Al2B3N5 (Imm2) | TM | calculated lowest direct bandgap: 3.190 eV
trigonal ordered Hg₀.₂₅Zn₀.₇₅Se₀.₇₅Te₀.₂₅ (P3m1, trigonal) | HISS | calculated lowest direct bandgap: 0.653 eV | hole eff. mass (directional harmonic avg.): 0.263 m_e
tetragonal ordered GaP₀.₂₅As₀.₇₅ (I4̄2m, tetragonal), using the Al₄PAs₃ cell parameters | ωB97X | calculated lowest direct bandgap: 5.611 eV; vs lab value: GaP0.25As0.75 (alloy, F-43m): band gap 1.72 eV (film, photoluminescence)
Al2PAs (R3m) | TASK | calculated lowest direct bandgap: 3.250 eV
monoclinic potassium yttrium bismuth sulfide (K₂YBiS₄) (P2/m, monoclinic), ε_[100] = +0.75%, uniaxial | evGW0@PBEsol | calculated lowest direct bandgap: 3.338 eV
TiSi3C4 (P-4m2), at 4 GPa | HSE06 | calculated lowest direct bandgap: 2.235 eV
CuAlCOCl4 (P-1), -0.5% uniaxial strain along [100] | LDA | calculated lowest direct bandgap: 3.661 eV
monoclinic ZnBa₂O₂Br₂ (C2/m, monoclinic) | HSE06 | calculated lowest direct bandgap: 5.190 eV | modulus of rigidity (Hill average): 16.23 GPa | polycrystalline Young's modulus (Hill): 42.06 GPa | Poisson's ratio (Voigt–Reuss–Hill average): 0.296 | aggregate compressional wave velocity V_P: 3.352 km/s | isotropic aggregate V_S: 1.804 km/s